Computed values

## Cs₄FeS₅ (Cmmm)
r2SCAN+rVV10 results
volume: 37.6 Å³/atom

## TlMo₃O₈ (P3̄m1)
r²SCAN results
volume: 17.8 Å³/atom

## RaAl2Se4 (I422)
r2SCAN+rVV10 results
volume: 29.8 Å³/atom

## LuScPt₂In (P4₂/mnm)
r²SCAN results
volume: 19.9 Å³/atom

## Li₂CaOsN₄ (I4̄2m)
GGA-PBE results
volume: 12.6 Å³/atom

## cobalt metavanadate (I4/mmm)
r2SCAN+U results
volume: 27.2 Å³/atom
measured: CoV2O6 (C2): volume = 11.12 Å³/atom (diffraction)

## Mn₆Fe₃Se₁₀ (P2)
r²SCAN results
volume: 25.1 Å³/atom

## Cs2KBiF6 (Fm-3m)
HSE results
volume: 22.7 Å³/atom
measured: volume = 21.83 Å³/atom (diffraction)